Computed values

crystal	space group	case	method	remark	result	measured
La6Bi2AsTe3	P-1, no. 2	neutral La monovacancy (V_{La}) (next to 1 As, 2 Bi and 3 Te), 36-atom cell, from the pure elements	SG4	doubtful: it includes the strain energy of another functional's geometry	ΔEf 3.14 eV	-
Ti2F3I3	Amm2, no. 38	-	rev-vdW-DF2	-	formation energy per atom -2.12 eV atom⁻¹	-
(110) double perovskite Ba2CaTeO6 surface	-	5.9 Å film	HSE06 hybrid DFT	-	surface energy γ 1.11 J m⁻²	-
Sb2SeTe2	Pnma, no. 62	neutral antisite Sb on the Se sublattice (Sb_{Se}), 40-atom cell	M08-SO	doubtful	calculated largest Eg near the Fermi energy 2.487 eV; calculated occupied-unoccupied gap 2.487 eV; total spin magnetic moment of the cell 1 μ_B	undoped Sb2SeTe2 (alloy, R-3m): band gap = 0.42 eV (98 K, FTIR)
Ni2Ge	P-62m	Zn substituting for Ge (site 1 of 2), 1 in 9	SCAN+rVV10	-	density of states N(E) averaged over approximately EF ± 0.4 eV 0.646 states/eV per atom	-
Ni2VPO7	Cm	neutral Ni vacancy, 33-atom cell, from the pure elements	GGA-PBEsol	-	ΔEf 1.19 eV	-
(100) YRhNiB2C surface	I-4m2, no. 119	5.4 Å film	GGA-PBEsol	-	WF 4.19 eV	-
B2 TiRu	-	Fe-on-Ti substitution (Fe_{Ti}), 1 in 16	PBEsol+DMFT	-	largest screened d-shell local moment in the paramagnetic phase 2.886 μ_B; maximum instantaneous local moment of a d shell 3.037 μ_B	-